Calculations on epsilon-FeSi in P213 with RPBE (remark: without LO-TO splitting) yield a highest zone-center phonon frequency of 456 cm⁻¹. In experiments on FeSi (P213), the highest zone-centre phonon is 454 cm⁻¹ (cubic B20, single crystal, 4 K, far-infrared reflectivity).

Calculations on hexagonal close-packed Zn with r²SCAN, harmonic (remark: without LO-TO splitting) yield a highest zone-center phonon frequency of 151 cm⁻¹. Experiment gives it a highest zone-centre phonon of 4.57 THz (hcp, 80 K, Γ3+ mode).

With revPBE+D3, we obtain for Be in P63/mmc (remark: without LO-TO splitting) a highest zone-center phonon frequency of 807 cm⁻¹.

Calculations on V3LiO8 in P21/m with PBEsol, harmonic, on the crystal relaxed again in that (remark: without LO-TO splitting) yield a highest zone-center phonon frequency of 1038 cm⁻¹.

With hybrid DFT (HSE06), we obtain for CsCl-type CsI in Pm-3m (remark: without LO-TO splitting) a highest zone-center phonon frequency of 48 cm⁻¹. Experiment gives CsI (Pm-3m) a highest zone-centre phonon of 63.7 cm⁻¹ (give or take 1.7).

Calculations on MnCoNiLi3O6 in C2 with PBE+U (remark: without LO-TO splitting) yield a highest zone-center phonon frequency of 562 cm⁻¹.

With r²SCAN+D3, we obtain for 1T-PtS2 (remark: without LO-TO splitting) a highest zone-center phonon frequency of 346 cm⁻¹. Experimentally, PtS2 (P-3m1) has a highest zone-centre phonon of 343 cm⁻¹ (film, Raman).

With DFT (PBE), we obtain for SbSeI in Pnma (remark: without LO-TO splitting) a highest zone-center phonon frequency of 211 cm⁻¹. Experiment gives SbSeI (Pnma) a highest zone-centre phonon of 207 cm⁻¹ (film, Raman).

Calculations on IrNa2O3 in C2/m with optB86b-vdW (remark: without LO-TO splitting) yield a highest zone-center phonon frequency of 531 cm⁻¹.

Calculations on tetragonal Na3SbS4 in P-421c with AM05 (remark: without LO-TO splitting) yield a highest zone-center phonon frequency of 381 cm⁻¹.

With DFT (PBEsol), we obtain for chalcopyrite-type ZnGeP2 (remark: without LO-TO splitting) a highest zone-center phonon frequency of 386 cm⁻¹. In the lab, it shows a highest zone-centre phonon of 399 cm⁻¹ (optical phonon spectroscopy).

Calculations on Ru2USi2 in I4/mmm with rVV10 (remark: without LO-TO splitting) yield a highest zone-center phonon frequency of 425 cm⁻¹. As measured, it has a highest zone-centre phonon of 434 cm⁻¹ (body-centred tetragonal, single crystal, 300 K, Raman scattering).

With vdW-DF3-opt2, we obtain for Al2Mg3Si3O12 in Ia-3d (remark: without LO-TO splitting) a highest zone-center phonon frequency of 1034 cm⁻¹.

With r²SCAN+rVV10, harmonic, we obtain for 2H-SnS2 in P-3m1 (remark: without LO-TO splitting) a highest zone-center phonon frequency of 344 cm⁻¹. In experiments on SnS2 (P-3m1), the highest zone-centre phonon is 339 cm⁻¹ (single crystal, room-temperature far-infrared reflectivity).

Calculations on rock-salt LiBr in Fm-3m with B3LYP (remark: without LO-TO splitting) yield a highest zone-center phonon frequency of 92 cm⁻¹. Experiment gives LiBr (Fm-3m) a highest zone-centre phonon of 170 cm⁻¹ (film, far-infrared transmission).

With r²SCAN+D3, we obtain for YLF (YLiF4) (remark: without LO-TO splitting) a highest zone-center phonon frequency of 486 cm⁻¹. In experiments on YLiF4 (I41/a), the highest zone-centre phonon is 447 cm⁻¹ (Raman).

With r²SCAN+rVV10, we obtain for RbCoF3 in Pm-3m (remark: without LO-TO splitting) a highest zone-center phonon frequency of 403 cm⁻¹. Experimentally, RbCoF3 (Pm-3m) has a highest zone-centre phonon of 372.6 cm⁻¹ (infrared reflectivity fit).

Calculations on Cu2ZnSnSe4 in I-42m with PBEsol, harmonic, on the crystal relaxed again in that (remark: without LO-TO splitting) yield a highest zone-center phonon frequency of 223 cm⁻¹. Measurements on Cu2ZnSnSe4 (I-4) find a highest zone-centre phonon of 236 cm⁻¹ (powder, Raman).

With HSE06+D3, we obtain for layered perovskite TiSr2O4 (remark: without LO-TO splitting) a highest zone-center phonon frequency of 594 cm⁻¹. When it is measured, the highest zone-centre phonon is 578 cm⁻¹ (powder, Raman).

Calculations on zircon VLuO4 with hybrid DFT (HSE06) (remark: without LO-TO splitting) yield a highest zone-center phonon frequency of 945 cm⁻¹. Measurements on it find a highest zone-centre phonon of 899 cm⁻¹ (Raman).

Calculations on CsCl-type CsBr in Pm-3m with hybrid DFT (HSE06) (remark: without LO-TO splitting) yield a highest zone-center phonon frequency of 59 cm⁻¹. In experiments on it, the highest zone-centre phonon is 76.39 cm⁻¹ (measured phonon dispersion).

With B3LYP, we obtain for orthorhombic PdSe2 (remark: it relaxed far from the starting structure; without LO-TO splitting) a highest zone-center phonon frequency of 269 cm⁻¹. Measurements on PdSe2 (Pbca) find a highest zone-centre phonon of 271.5 cm⁻¹ (orthorhombic puckered pentagonal layered, 300 K, Raman).

With optB88-vdW, we obtain for hcp Mg in P63/mmc (remark: without LO-TO splitting) a highest zone-center phonon frequency of 237 cm⁻¹. In the lab, it shows a highest zone-centre phonon of 7.23 THz, or 241 cm⁻¹ (hcp, 290 K, Γ3+ mode, from force-constant fit to measured phonon data).

Calculations on BaMnO3 in P63mc with RPBE (remark: without LO-TO splitting) yield a highest zone-center phonon frequency of 630 cm⁻¹. Measurements on it find a highest zone-centre phonon of 660 cm⁻¹ (single crystal, 295 K, Raman).